Simulation summary

## SrMgZnGa₂ (space group I4̄m2), (110) in-plane biaxial strain of -0.75%
PBEsol results
cell volume per atom: 21.2 A^3/atom

## Cd2La2CuAgP4 (space group Cm)
MACE-MPA-0 (machine-learned potential) results
cell volume per atom: 22.2 A^3/atom

## Ti₂TaN₃ (space group Immm)
PET-OMat-S (machine-learned potential) results
cell volume per atom: 10.0 A^3/atom

## Mo₃Rh₂Co (space group P6̄m2)
MACE-MPA-0 (machine-learned potential) results
cell volume per atom: 14.3 A^3/atom

## full-Heusler FeCo₂Ga, (001) in-plane biaxial strain of +0.8%
PBEsol results
cell volume per atom: 11.3 A^3/atom
experiment: unstrained FeCo2Ga (Fm-3m): volume = 11.80 Å³/atom (diffraction)

## Pb₄Cu₂SeTe₅ (space group P3m1)
PBEsol results
cell volume per atom: 27.2 A^3/atom

## ScGe₂ (space group Cmcm), (001) in-plane biaxial strain of +1%
HSE06 results
cell volume per atom: 18.5 A^3/atom

## TiGaSi (space group Cmcm), +0.8% uniaxial strain along [010]
r²SCAN+SOC results
cell volume per atom: 15.0 A^3/atom

## SrTiPt (space group P4/nmm)
HSE12s results
cell volume per atom: 25.3 A^3/atom

## B₄P₂AsSb (space group Amm2), pressure: 7.5 GPa
PET-OMat-S (machine-learned potential) results
cell volume per atom: 13.1 A^3/atom

## stannite-type Cu₂CoGeSe₄
PBEsol results
cell volume per atom: 20.5 A^3/atom

## Ti₅W (space group Cmmm)
PET-OMat-S (machine-learned potential) results
cell volume per atom: 17.0 A^3/atom